DFT results

[r²SCAN] hexagonal lithium peroxide [P6₃/mmc], biaxially strained by +1.6% in the (0001) plane: theoretical smallest direct gap = 2.822 eV [measured: unstrained LiO (P63/mmc): optical gap 3.0 eV (powder, 295 K, UV/Vis diffuse reflectance)]